Hf4O2AsTe [P-6m2] | SevenNet-l3i5 (machine-learned potential) (remark: doubtful: it relaxed to a cell whose proportions differ from the given one's by over 8%) | cell volume per atom 16.2 Å^3/atom
LiNb3O8 [Cm] | SevenNet-0 (machine-learned potential) | cell volume per atom 14.0 Å^3/atom; vs observed: LiNb3O8 (P21/c): volume = 11.40 Å³/atom (diffraction)
molybdenum disilicide [Cmcm, No. 63] | vdW-DF2 | min. optical phonon freq. at Γ (imag. as negative) 122.2 cm⁻¹
BaN2Si [I-42d, No. 122], under biaxial strain of +1.6% in the (110) plane | SOGGA11 | computed bandgap energy 2.46 eV; vs observed: unstrained BaN2Si (Cmce): optical gap = 4.1 eV (roughly, at an unstated temperature)